Computed values

Q: What does DFT (LDA) give for MoSeTe [P-3m1] (on the lattice of ZrSeTe)?
A: The DOS within ~0.2 eV of EF is 0.603 states/eV per atom and the largest atomic spin magnetic moment is 0.000 μB.

Q: What does DFT-r2SCAN give for Cd1 Mg1 S2 [#6]?
A: The ΔHf is -1.11 eV/atom.

Task: estimate the DFT-PBEsol result for N5 Ta1 Ti2 W2 [#156].
Answer: electron-phonon resistivity at 300 K 50.4 μΩ cm

Task: estimate the vdW-DF3-opt2 result for Ir1 Pt1 Si1 [#216].
Answer: ΔHf -0.64 eV/atom

Q: What does PET-OMat-S (machine-learned potential) give for NiGa2Se4 [P-42m]?
A: The V/N is 23.9 Å^3/atom.

Q: What does r²SCAN+D3(BJ) give for Br1 Ga1 S1 [#31] (remark: without LO-TO splitting)?
A: The highest optical phonon frequency at Γ is 360 cm-1.

Q: What does DFT-PBEsol give for Ga2 Si1 Sn1 Sr3 [#44] (+0.75% shear strain between [001] and [100])?
A: The calculated energy gap is 0.00 eV.

Task: estimate the DFT-PBEsol result for As1 Bi1 La3 Sb1 [#15].
Answer: DOS within ~0.4 eV of EF 0.219 states/eV per atom

Task: estimate the DFT-PBEsol result for Cr1 Mn2 Ni1 [#225] (+2.4% biaxial strain in the (001) plane) (remark: doubtful).
Answer: calculated density 7.997 g/cm³, avg. NN distance rNN 2.461 Å, shortest Mn–neighbor distance in the first coordination shell 2.461 Å, first-shell Mn bond distance (max.) 2.461 Å and strain perpendicular to the (001) plane -2.894 %

Task: estimate the DFT-HSE06 result for NiHgF6 [R-3].
Answer: calculated energy gap 3.36 eV

Q: What does DFT-HSE06 give for Cs1 La1 Te2 [#160] (+2.4% uniaxial strain along [11-20])?
A: The calculated energy gap is 2.34 eV.

Q: What does optB88-vdW give for S10 Sn3 Zr2 [#164]?
A: The harmonic average of the effective mass of holes over crystal directions is 0.967 mₑ.

Task: estimate the PET-OMAD-S (machine-learned potential) result for Cs1 Rb1 S1 [#194].
Answer: c44 18.12 GPa, ν (Hill average) 0.236, longitudinal sound velocity vl (polycrystalline) 2.945 km s⁻¹, isotropic aggregate VS 1.731 km s⁻¹ and Debye temperature ΘD from the average sound velocity 176.9 K

Q: What does PET-MAD-S 1.6 (machine-learned potential) give for Al1 Ca2 Zn2 [#71]?
A: The ΔHf is -0.34 eV/atom.

Task: estimate the DFT-HSE06 result for tetragonal scheelite bismuth vanadium tetraoxide (-1% biaxial strain in the (001) plane).
Answer: calculated energy gap 3.28 eV

Q: What does DFT-PBEsol give for Cd1 Se5 Zn4 [#160] (on the lattice of CdZn4S5)?
A: The calculated energy gap is 1.25 eV.
As measured, Cd0.2Zn0.8Se (alloy, zincblende, F-43m) has a band gap of 2.37 eV (film, 300 K, spectroscopic ellipsometry).